Calculated properties

1. monoclinic CsCrBr3 (C2/c): DFT-PBE computed smallest direct gap 0.61 eV
2. cubic Cs2LiAlCl6 (Fm-3m): DFT-HSE06 computed smallest direct gap 5.39 eV
3. tetragonal CsGaI4 (P42/nmc): DFT-HSE06 computed smallest direct gap 2.91 eV
4. tetragonal KCrO2 (I-42d): DFT-HSE06 computed smallest direct gap 1.97 eV
5. rhombohedral Ag3BiS3 (R3c): DFT-HSE06 computed smallest direct gap 2.20 eV
6. monoclinic Y2WMoN6 (Pc): DFT-HSE06 computed smallest direct gap 2.28 eV
7. cubic BeF2 (I213): DFT-HSE06 computed smallest direct gap 10.59 eV
8. KCaInSb2 (I-4m2): HSEsol computed smallest direct gap 0.75 eV, density 4.26 g/cc
9. triclinic Sb3AsS6 (P-1): DFT-HSE06 computed smallest direct gap 2.47 eV
10. tetragonal Li4AgI5 (I-4): HSEsol computed smallest direct gap 4.50 eV, density 3.99 g/cc, ΔE vs. competing phases 1 meV atom⁻¹
11. vacancy-ordered double perovskite Rb2TeCl6: r2SCANh computed smallest direct gap 3.55 eV, density 3.11 g/cc [observed: density = 3.16 g/cm³]
12. TlPH4I4 (I41/a): HSE06+D3 computed smallest direct gap 2.16 eV, density 4.44 g/cc, ΔE vs. competing phases 41 meV atom⁻¹
13. monoclinic Na3PaSe4 (P2/c): r2SCAN+rVV10 computed smallest direct gap 1.79 eV
14. tetragonal K2CdO2 (I4/mmm): DFT-HSE06 computed smallest direct gap 3.13 eV
15. monoclinic Lu2ZnGeO6 (P21/c): DFT-HSE06 computed smallest direct gap 5.29 eV
16. cubic RbGeBr3 (Pm-3m): DFT-HSE06 computed smallest direct gap 0.74 eV
17. tetragonal HfF4 (I4/mmm): DFT-r2SCAN computed smallest direct gap 5.96 eV
18. tetragonal Cs2SrBr2Cl2 (I4/mmm): DFT-HSE06 computed smallest direct gap 5.69 eV
19. Li2MnBeP2 (P4/nmm): DFT-HSE06 computed smallest direct gap 2.01 eV
20. ThHf2O6 (P321): r2SCAN+rVV10 computed smallest direct gap 3.95 eV
21. monoclinic TaO2Cl2 (C2/c): DFT-HSE06 computed smallest direct gap 2.43 eV
22. monoclinic TlMgPS4 (C2/m): DFT-HSE06 computed smallest direct gap 2.74 eV
23. CrVO4-type GaPO4: r2SCAN0 computed smallest direct gap 7.07 eV, density 4.51 g/cc, ΔE vs. competing phases 35 meV atom⁻¹ [observed: GaPO4 (P3121): band gap = 7.1 eV; GaPO4 (α-quartz homeotype, P3121): density = 3.57 g/cm³ (single crystal, 298 K)]
24. tetragonal K3VO4 (I-42m): DFT-HSE06 computed smallest direct gap 5.52 eV
25. hexagonal PbF2 (P-62m): r2SCANh computed smallest direct gap 4.36 eV, density 8.79 g/cc, ΔE vs. competing phases 20 meV atom⁻¹ [observed: PbF2 (cubic, Fm-3m): band gap = 5.0 eV; PbF2 (phase not stated): density = 8.37 g/cm³ (given as specific gravity)]
26. rhombohedral Ba2OS (R-3m): DFT-HSE06 computed smallest direct gap 3.18 eV
27. MgSi(PO4)2 (C2), no spin: DFT-r2SCAN computed smallest direct gap 6.24 eV
28. monoclinic Cs2NaTaS4 (C2/c): DFT-HSE06 computed smallest direct gap 3.88 eV
29. cubic perovskite CsCdF3 (Pm-3m): DFT-HSE06 computed smallest direct gap 6.71 eV
30. rhombohedral BaHfF6 (R-3): PBE0 computed smallest direct gap 10.27 eV, density 5.78 g/cc
31. 1T-Lu2CCl2 (P-3m1): DFT-HSE06 computed smallest direct gap 1.82 eV
32. Tl4BaSBr4 (I4/m): DFT-HSE06 computed smallest direct gap 3.05 eV